- Al2PAs (#115), +1.2% uniaxial deformation along [001]: PBEsol on HSE06 bands with spin–orbit coupling direction-averaged μe at 300 K 644.7 cm²/(V s), longitudinal electron mobility (parallel to stress, 300 K) 851.7 cm²/(V s), direction-averaged hole drift mobility at 300 K 199.9 cm²/(V s), mean hole mobility transverse to the applied stress at 300 K 217.2 cm²/(V s)
- rutile tin(IV) oxide: PBEsol on HSE06 bands with spin–orbit coupling direction-averaged μe at 300 K 382.4 cm²/(V s), mobility of electrons within the basal plane at T = 300 K 330.1 cm²/(V s), μe along c at 300 K 487.2 cm²/(V s), average in-plane electron mobility at 300 K (strain plane) 408.6 cm²/(V s), out-of-plane component of the electron mobility μn under in-plane strain (300 K) 330.1 cm²/(V s); vs experimental value: electron mobility = 260 cm²/(V s), electron mobility = 260 cm²/(V s) (approximate), electron mobility = 240 cm²/(V s) (rutile, highest reported, undoped)
- wurtzite AlN (P63mc), +2.25% shear strain between [0001] and [1-100]: PBEsol on HSE06 bands with spin–orbit coupling direction-averaged μe at 300 K 839.6 cm²/(V s), direction-averaged hole drift mobility at 300 K 71.69 cm²/(V s); vs experimental value: unstrained AlN (P63mc): electron mobility = 425 cm²/(V s); unstrained AlN (wurtzite, P63mc): hole mobility = 14 cm²/(V s) (highest value)
- indium gallium zinc oxide (InGaZnO4) (#160), (0001) in-plane biaxial strain of -2%: PBEsol on HSE06 bands with spin–orbit coupling direction-averaged μe at 300 K 331.9 cm²/(V s), average in-plane electron mobility at 300 K (strain plane) 344.3 cm²/(V s), out-of-plane component of the electron mobility μn under in-plane strain (300 K) 307.1 cm²/(V s); vs experimental value: InGaZnO4 (amorphous): electron mobility = 20.8 cm²/(V s) (7.7e+19 carriers per cm³, 298 K, Hall mobility, n-type, nominal target composition, film Zn content differs, van der Pauw)
- GeC (P-6m2): PBEsol on HSE06 bands with spin–orbit coupling direction-averaged μe at 300 K 794.9 cm²/(V s), mobility of electrons within the basal plane at T = 300 K 764.8 cm²/(V s), μe along c at 300 K 855.2 cm²/(V s), average in-plane electron mobility at 300 K (strain plane) 764.8 cm²/(V s), out-of-plane component of the electron mobility μn under in-plane strain (300 K) 855.2 cm²/(V s), direction-averaged hole drift mobility at 300 K 224.1 cm²/(V s)
- SiGe (#187): PBEsol on HSE06 bands with spin–orbit coupling (remark: doubtful) direction-averaged μe at 300 K 252.8 cm²/(V s), mobility of electrons within the basal plane at T = 300 K 273.6 cm²/(V s), μe along c at 300 K 211.3 cm²/(V s), average in-plane electron mobility at 300 K (strain plane) 273.6 cm²/(V s), out-of-plane component of the electron mobility μn under in-plane strain (300 K) 211.3 cm²/(V s), direction-averaged hole drift mobility at 300 K 4565 cm²/(V s)
- AlB2N3 (#44), pressure: 10 GPa: PBEsol on HSE06 bands with spin–orbit coupling direction-averaged μe at 300 K 703.2 cm²/(V s), direction-averaged hole drift mobility at 300 K 154.7 cm²/(V s)
- boron monoarsenide (BAs) (#166): PBEsol on HSE06 bands with spin–orbit coupling (remark: doubtful) direction-averaged μe at 300 K 1356 cm²/(V s), μe along c at 300 K 2343 cm²/(V s), direction-averaged hole drift mobility at 300 K 2156 cm²/(V s), hole drift mobility μp (⊥ c, T = 300 K) 2346 cm²/(V s), μh,c (300 K) 1777 cm²/(V s)
- 2H-SnS2 (P-3m1), +3% shear strain between [11-20] and [1-100]: PBEsol on HSE06 bands with spin–orbit coupling direction-averaged μe at 300 K 74.15 cm²/(V s); vs experimental value: unstrained SnS2 (P-3m1): electron mobility = 51.5 cm²/(V s) (295 K, Hall mobility, highest value in a review's table)
- TeS2 (C2): PBEsol on HSE06 bands with spin–orbit coupling (remark: doubtful: it relaxed to a cell whose proportions differ from the given one's by over 8%) direction-averaged μe at 300 K 19.78 cm²/(V s), direction-averaged hole drift mobility at 300 K 51.72 cm²/(V s)
- GaAlN2 (I-42d), +0.8% biaxial strain in the (100) plane: PBEsol on HSE06 bands with spin–orbit coupling direction-averaged μe at 300 K 1019 cm²/(V s), average in-plane electron mobility at 300 K (strain plane) 1012 cm²/(V s), out-of-plane component of the electron mobility μn under in-plane strain (300 K) 1034 cm²/(V s); vs experimental value: Al0.5Ga0.5N (alloy, P63mc): electron mobility = 33.6 cm²/(V s) (film, doped, 1.4e+18 carriers per cm³, 295 K, Hall mobility, van der Pauw Hall effect)
- Ga3AlN3P (#160), (0001) in-plane biaxial strain of +1%: PBEsol on HSE06 bands with spin–orbit coupling direction-averaged μe at 300 K 1092 cm²/(V s), average in-plane electron mobility at 300 K (strain plane) 1037 cm²/(V s), out-of-plane component of the electron mobility μn under in-plane strain (300 K) 1201 cm²/(V s), direction-averaged hole drift mobility at 300 K 55.52 cm²/(V s), average μh in the strain plane at 300 K 66.33 cm²/(V s), hole mobility μh normal to the plane of strain at 300 K 33.91 cm²/(V s)
- hexagonal cadmium monosulfide, pressure: 1.5 GPa: PBEsol on HSE06 bands with spin–orbit coupling direction-averaged μe at 300 K 398.6 cm²/(V s), mobility of electrons within the basal plane at T = 300 K 407.6 cm²/(V s), μe along c at 300 K 380.8 cm²/(V s), direction-averaged hole drift mobility at 300 K 26.36 cm²/(V s), hole drift mobility μp (⊥ c, T = 300 K) 29.14 cm²/(V s), μh,c (300 K) 20.81 cm²/(V s); vs experimental value: CdS (P63mc) at ambient pressure: electron mobility = 0.035 m²/(V s), or 350 cm²/(V s), electron mobility = 265 cm²/(V s) (in the basal plane, 295 K, drift mobility, time of flight), hole mobility = 15 cm²/(V s) (in the basal plane, 295 K, drift mobility, time of flight); CdS (hexagonal, P63mc) at ambient pressure: hole mobility = 50 cm²/(V s) (300 K, highest reported)
- SnZnS2 (#160), (0001) in-plane biaxial strain of +0.75%: PBEsol on HSE06 bands with spin–orbit coupling direction-averaged μe at 300 K 28.00 cm²/(V s), average in-plane electron mobility at 300 K (strain plane) 35.38 cm²/(V s), out-of-plane component of the electron mobility μn under in-plane strain (300 K) 13.23 cm²/(V s), direction-averaged hole drift mobility at 300 K 35.02 cm²/(V s), average μh in the strain plane at 300 K 15.82 cm²/(V s), hole mobility μh normal to the plane of strain at 300 K 73.42 cm²/(V s)
- GaAl3As4 (P-43m): PBEsol on HSE06 bands with spin–orbit coupling direction-averaged μe at 300 K 2023 cm²/(V s), direction-averaged hole drift mobility at 300 K 215.8 cm²/(V s)
- indium mononitride (InN), [1-100], [0001] shear strain component = +1.5%: PBEsol on HSE06 bands with spin–orbit coupling (remark: doubtful: the differences between the cells may be largely numerical noise or rounding) direction-averaged μe at 300 K 5398 cm²/(V s); vs experimental value: unstrained InN (wurtzite, P63mc): electron mobility = 3200 cm²/(V s)